Simulation summary

compound	symmetry	case	functional	result	measured
ordered AlP0.5As0.25Sb0.25	Pmm2	0.5 GPa	DFT-HSE06	calculated smallest valence-to-conduction band gap at the same k-point 1.318 eV	-
ordered In0.5Ga0.5Br3	C2	-	r2SCAN+D3(BJ)	calculated smallest valence-to-conduction band gap at the same k-point 3.065 eV	-
half-Heusler TiPtGe	-	-	DFT-HSE06	calculated smallest valence-to-conduction band gap at the same k-point 2.566 eV	-
ordered BeSnP1.5Sb0.5	C2	-	HISS+SOC	calculated smallest valence-to-conduction band gap at the same k-point 1.351 eV	-
MgC2	P42/mnm	+0.5% (001) biaxial strain	DFT-HSE06	calculated smallest valence-to-conduction band gap at the same k-point 4.042 eV	-
Cd7S2Te5	R3m	-	DFT-HSE06	calculated smallest valence-to-conduction band gap at the same k-point 0.970 eV	-
Y2H2SeS3	Pm	-1.5% uniaxial strain along [010]	DD-r2SCANH	calculated smallest valence-to-conduction band gap at the same k-point 3.836 eV	-
ScNbO4	I41/a	fixed LuNbO4 cell	HISS	calculated smallest valence-to-conduction band gap at the same k-point 5.967 eV	unstrained ScNbO4 (monoclinic wolframite-type, P2/c): band gap 4.8 eV (powder, UV-vis diffuse reflectance)
RbLiGeF6	P312	-	DFT (LDA)	calculated smallest valence-to-conduction band gap at the same k-point 6.226 eV	-
Cs2GeCl5Br	I4mm	+0.8% uniaxial strain along [110]	HISS	calculated smallest valence-to-conduction band gap at the same k-point 3.859 eV; strain energy per atom 0.071 meV/atom; uniaxial tensile stress (negative in compression) 0.090 GPa	-
RbSc2Cl7	Cmmm	+1.5% biaxial strain in the (001) plane	TASK	calculated smallest valence-to-conduction band gap at the same k-point 3.435 eV	-
chalcopyrite-type ZnSiP2	-	-	DFT-HSE06	calculated smallest valence-to-conduction band gap at the same k-point 1.979 eV	smallest direct gap 2.96 eV (300 K, electroreflectance)